r²SCAN run on H2CuSeO5 (space group P-1), neutral O vacancy (site 5 of 5), 36-atom cell finished: calculated largest eigenvalue gap in the neighborhood of the Fermi level = 1.328 eV, calculated energy separation between the highest filled and lowest empty states = 0.717 eV
GGA-PBEsol run on trigonal Fe3Co2Pt (space group P-3m1, trigonal), (10-10) surface, 3.5 Å film (remark: doubtful: the result may have an error that comes from the set-up or the analysis) finished: max. atomic spin moment ms = 2.962 μB
r²SCAN run on Ba4SrAu (space group P21/m) finished: heat of formation = -0.23 eV/atom
r²SCAN run on monoclinic Zr2S3 (space group C2/m, monoclinic), (010) surface, 5.4 Å film finished: calculated band gap = 0.00 eV
PET-OMat-S (machine-learned potential) run on monoclinic MgCuAgZn6 (space group Cm, monoclinic) finished: volume = 15.3 Å³/atom
SevenNet-0 (machine-learned potential) run on tetragonal Ti2Nb3N5 (space group I4/mmm, tetragonal), (110) surface, 4.3 Å film finished: surface energy σ = 1.05 J/m²
rVV10 run on monoclinic W2Mo3Se10 (space group Cm, monoclinic), 2D sheet, 2 layers (remark: doubtful) finished: E_vac − E_CBM = 3.99 eV
HSE run on orthorhombic Cs2PdS2 (space group Cmc2_1, orthorhombic), (100) surface, 7.4 Å film finished: valence band maximum below the vacuum level = 2.94 eV
r²SCAN run on tetragonal Pt4AuCu (space group P4/mmm, tetragonal), (110) surface, 9.8 Å film finished: WF = 5.51 eV
AK13 run on MnGa2S2Se2 (space group P1) finished: max. atomic spin moment ms = 4.474 μB
r²SCAN run on PtCu5Zn6 (space group Immm) (remark: doubtful: it relaxed to a cell whose proportions differ from the given one's by over 8%) finished: lowest zone-centre optic mode frequency (negative when imaginary) = 70.05 1/cm
vdW-DF-cx run on Ni2SiO4 (space group Fd-3m), Ag substituting for Si, 1 in 4 finished: calculated energy separation between the highest filled and lowest empty states = 0.000 eV
HSE12s run on hexagonal Ca5Pb3 (space group P6_3/mcm, hexagonal), (10-11) surface, 10.4 Å film (remark: doubtful: the gap is so narrow that the bands may be crossed or inverted) finished: calculated min. direct gap = 0.219 eV
r²SCAN run on tetragonal Ag12SnGeS2O16 (space group I-4m2, tetragonal) finished: calculated band gap = 0.00 eV
SCAN+rVV10 run on tetragonal SrMgIn3 (space group I-4m2, tetragonal), (100) surface, 7.0 Å film finished: WF = 3.89 eV
HSE run on monoclinic Hf6C3N2O (space group C2/m, monoclinic), (100) surface, 13.7 Å film finished: density of states within about 0.2 eV of the Fermi energy = 0.167 states/eV per atom
r²SCAN run on Pb4SnS2Se3 (space group R-3m), (11-20) surface, 8.5 Å film finished: surface energy σ = 0.26 J/m²
GGA-PBEsol run on monoclinic Y4N2STe2 (space group C2/m, monoclinic), (110) surface, 11.1 Å film finished: valence band maximum below the vacuum level = 4.81 eV
GGA-PBEsol run on cubic WIr3 (space group Pm-3m, cubic) finished: volume = 14.3 Å³/atom [experiment: WIr3 (P63/mmc): volume = 14.35 Å³/atom (diffraction)]
DFT-LDA run on Ga6AlAs4Sb3 (space group Cm), neutral Al-on-Sb antisite (site 2 of 3), 42-atom cell, from the pure elements (remark: doubtful: it includes the strain energy of another functional's geometry) finished: defect formation energy = 1.33 eV
r²SCAN run on tetragonal Ta4GeSi (space group P4/mcc, tetragonal), (101) surface, 7.9 Å film finished: surface energy σ = 2.50 J/m²
GGA-PBEsol run on Hf2TaSSe5, 2D sheet (remark: doubtful) finished: WF = 4.93 eV
GGA-PBEsol run on Zn6SeTe5 (space group Cm), Au substituting for Zn (site 3 of 6), 1 in 18 finished: calculated largest eigenvalue gap in the neighborhood of the Fermi level = 0.695 eV, calculated energy separation between the highest filled and lowest empty states = 0.000 eV
HSE run on trigonal BaBi2O6 (space group P-31m, trigonal) finished: calculated largest eigenvalue gap in the neighborhood of the Fermi level = 2.826 eV, calculated energy separation between the highest filled and lowest empty states = 2.826 eV [experiment: optical gap = 1.93 eV (diffuse reflectance)]